## AsS₃Sb₃ (space group No. 166), +0.75% equibiaxial strain in (0001)
r²SCAN+D3(BJ) results
mean atomic volume: 25.1 Å^3/atom

## Mg₂PbSe₄Sn (space group No. 25)
r2SCAN results
mean atomic volume: 24.7 Å^3/atom

## Al₄Co₂NiPt (space group No. 25)
MACE-MPA-0 (machine-learned potential) results
mean atomic volume: 12.5 Å^3/atom

## V2PdAuS4 (space group P312), -0.5% uniaxial strain along [0001]
PBEsol results
mean atomic volume: 15.7 Å^3/atom

## Pb3ZnTaNbO9 (space group P3m1)
MACE-MPA-0 (machine-learned potential) results
mean atomic volume: 14.1 Å^3/atom

## S₈Ta₂VW (space group No. 44), under 0.5 GPa pressure
rev-vdW-DF2 results
mean atomic volume: 18.3 Å^3/atom

## IrGa4Al (space group I4/mcm), -3.6% biaxial strain in the (001) plane
HSE06 results
mean atomic volume: 16.0 Å^3/atom

## delafossite CuO₂Sc (space group No. 166)
r²SCAN+D3(BJ) results
mean atomic volume: 12.6 Å^3/atom
measured: volume = 12.75 Å³/atom (diffraction)

## Hf2ZrTiSi4 (space group Pm), -1.5% uniaxial strain along [100]
r2SCAN results
mean atomic volume: 16.5 Å^3/atom

## hexagonal close-packed Ti
EAM (force field) results
mean atomic volume: 17.9 Å^3/atom
measured: volume = 17.64 Å³/atom (diffraction)

## HgIInTe (space group No. 156), -1.6% equibiaxial strain in (0001)
optB88-vdW results
mean atomic volume: 36.7 Å^3/atom

## geikielite (MgO₃Ti) (space group No. 148), -3% uniaxial strain parallel to [0001]
rigid-ion Morse (force field) results
mean atomic volume: 10.4 Å^3/atom
measured: unstrained MgO3Ti (R-3): volume = 10.25 Å³/atom (diffraction)

## AsS₅Sc₃Y₃ (space group No. 8)
PBEsol results
mean atomic volume: 19.3 Å^3/atom

## AlTi₃ (space group No. 194)
N12 results
mean atomic volume: 16.2 Å^3/atom
measured: volume = 16.72 Å³/atom (300 K, diffraction)

## Au₃NiSn₃ (space group No. 148)
HSE06 results
mean atomic volume: 20.1 Å^3/atom

## AlCo (space group No. 62)
HISS results
mean atomic volume: 11.3 Å^3/atom

## AlInLa₄Rh₄ (space group No. 12)
SevenNet-l3i5 (machine-learned potential) results
mean atomic volume: 23.2 Å^3/atom

## AgCo₃Ru₃ (space group No. 107)
PBEsol results
mean atomic volume: 12.6 Å^3/atom

## Ag₅Cu₃ (space group No. 107)
r2SCAN results
mean atomic volume: 15.1 Å^3/atom

## FeGaO₄ (space group No. 109), +0.8% equibiaxial strain in (001)
CHGNet 0.3.0 (machine-learned potential) results
mean atomic volume: 10.5 Å^3/atom

## Pb₃S₄Sn (space group No. 221)
PET-MAD-S 1.6 (machine-learned potential) results
mean atomic volume: 26.3 Å^3/atom

## SnPt4S10 (space group C2/m), at 1.5 GPa
PET-OMAD-S+D3(BJ) (machine-learned potential) results
mean atomic volume: 16.8 Å^3/atom

## SrSnSe2 (space group Pmc21)
PET-OMat-S (machine-learned potential) results
mean atomic volume: 30.4 Å^3/atom

## In3Al2GaN5As (space group Cm), -0.5% uniaxial strain along [010]
MACE-MPA-0 (machine-learned potential) results
mean atomic volume: 14.9 Å^3/atom